Crystal; Symmetry; System; Theory; Remark; Result; experimental value
potassium lutetium sulfide; C2/m; under -1.5% of biaxial strain in the (10-10) plane; DFT-PBEsol; -; "calculated largest energy gap near the Fermi level 2.000 eV; calculated energy separation between the highest filled and lowest empty states 2.000 eV"; KLuS2 (R-3m): optical gap 4.03 eV (at room temperature, by photoluminescence excitation, on Eu-doped single-crystalline platelets)
Cd3BeS3Se; R3m; As incorporated on the Se sublattice, 1 in 4; DFT-r2SCAN; -; "calculated largest energy gap near the Fermi level 1.356 eV; calculated energy separation between the highest filled and lowest empty states 0.000 eV"; -
CdInAlO4; R3m; Ga substituting for Al, 1 in 4; DFT-PBE; -; "calculated largest energy gap near the Fermi level 0.860 eV; calculated energy separation between the highest filled and lowest empty states 0.860 eV"; -
Al5P2As2Sb; Imm2; -; PBE0; -; "calculated largest energy gap near the Fermi level 2.356 eV; calculated energy separation between the highest filled and lowest empty states 2.356 eV"; -
PbSnS2; Amm2; neutral S vacancy (5-fold site), 24-atom cell; rVV10; -; "calculated largest energy gap near the Fermi level 0.403 eV; calculated energy separation between the highest filled and lowest empty states 0.291 eV"; undoped PbSnS2 (Pnma): optical gap 1.05 eV
yttrium scandium indium nitride YSc3InN5; Cm; neutral N vacancy (next to 4 Sc and 2 Y), 30-atom cell; DFT-PBEsol; -; "calculated largest energy gap near the Fermi level 0.817 eV; calculated energy separation between the highest filled and lowest empty states 0.000 eV"; -
InAlGa2O6; Cm; neutral Ga vacancy (site 2 of 2), 30-atom cell; DFT-PBE; -; "calculated largest energy gap near the Fermi level 2.025 eV; calculated energy separation between the highest filled and lowest empty states 0.000 eV"; -
SiGe; R3m; -; revTPSS; -; "calculated largest energy gap near the Fermi level 0.325 eV; calculated energy separation between the highest filled and lowest empty states 0.325 eV"; Si0.5Ge0.5 (alloy, amorphous): optical gap 1.43 eV (film, hydrogenated a-Si,Ge:H, about 50 at.% Ge, magnetron sputtered, Tauc plot)
indium aluminum nitride InAl5N6; P3m1; C incorporated on the N sublattice (site 4 of 6), 5.56% C; DFT-PBEsol; -; "calculated largest energy gap near the Fermi level 1.425 eV; calculated energy separation between the highest filled and lowest empty states 0.000 eV"; -
hexagonal diamond silicon; -; P at a substitutional site, 1 in 36; rSCAN; -; "calculated largest energy gap near the Fermi level 0.361 eV; calculated energy separation between the highest filled and lowest empty states 0.000 eV"; undoped Si (4-layer polytype, P63/mmc): band gap 1.2 eV (optical transmission)
SnSi5C6; P3m1; -; HSEsol; -; "calculated largest energy gap near the Fermi level 1.461 eV; calculated energy separation between the highest filled and lowest empty states 1.461 eV"; -
Ga2SbP; P-4m2; -; HSE06@PBE; -; "calculated largest energy gap near the Fermi level 0.773 eV; calculated energy separation between the highest filled and lowest empty states 0.773 eV"; -
strontium manganese oxide SrMn2O4; C2/c; neutral O vacancy (site 2 of 2), 28-atom cell; HSEsol; -; "calculated largest energy gap near the Fermi level 2.025 eV; calculated energy separation between the highest filled and lowest empty states 2.025 eV; net μ_spin per cell 0.000 μB; maximum local spin moment 3.624 μB"; -
InGaAl2N4; Cm; neutral N vacancy (site 8 of 8), 32-atom cell; DFT-PBE; -; "calculated largest energy gap near the Fermi level 1.992 eV; calculated energy separation between the highest filled and lowest empty states 0.000 eV"; -
marcasite-type RuP2; Pnnm; -; DFT-r2SCAN; -; "calculated largest energy gap near the Fermi level 0.620 eV; calculated energy separation between the highest filled and lowest empty states 0.620 eV"; optical gap 0.8 eV (300 K, direct)
strontium iodide; Pnma; Te incorporated on the I sublattice (3-fold site), 1 in 16; HSEsol; -; "calculated largest energy gap near the Fermi level 2.610 eV; calculated energy separation between the highest filled and lowest empty states 1.457 eV; net μ_spin per cell 1 μB; maximum local spin moment 0.461 μB"; -
chalcopyrite-type zinc tin antimonide; -; -; mBJ; -; "calculated largest energy gap near the Fermi level 0.433 eV; calculated energy separation between the highest filled and lowest empty states 0.433 eV"; band gap 0.4 eV (chalcopyrite)
SnGe3Si2N8; Pm; -; PBEsol0; -; "calculated largest energy gap near the Fermi level 4.077 eV; calculated energy separation between the highest filled and lowest empty states 4.077 eV"; -
W6PS5Se6; -; 2D sheet, middle pair; DFT-HSE06; doubtful: a hybrid seldom loses a moment, so this one has probably kept a false state from its start; "calculated largest energy gap near the Fermi level 1.590 eV; calculated energy separation between the highest filled and lowest empty states 0.377 eV; net μ_spin per cell 0.000 μB; maximum local spin moment 0.002 μB"; -
calcium fluoride; Fm-3m; -; HSEsol; -; "calculated largest energy gap near the Fermi level 9.681 eV; calculated energy separation between the highest filled and lowest empty states 9.681 eV"; band gap 11.8 eV (indirect)
strontium copper oxide SrCu2O2; Fddd; Ag incorporated on the Sr sublattice, 1 in 6; DFT-PBE; -; "calculated largest energy gap near the Fermi level 1.317 eV; calculated energy separation between the highest filled and lowest empty states 0.000 eV"; undoped SrCu2O2 (I41/amd): band gap 3.3 eV (298 K)
TlAlF4; I4/mcm; neutral Tl vacancy, 24-atom cell; HSEsol; -; calculated largest energy gap near the Fermi level 4.698 eV; -
potassium sodium iodide KNaI2; R-3m; Cl incorporated on the I sublattice, 1 in 14; DFT-PBEsol; -; "calculated largest energy gap near the Fermi level 3.667 eV; calculated energy separation between the highest filled and lowest empty states 3.667 eV"; -
2H-molybdenum disulphide; -; -; DFT-HSE06; -; "calculated largest energy gap near the Fermi level 1.477 eV; calculated energy separation between the highest filled and lowest empty states 1.477 eV"; -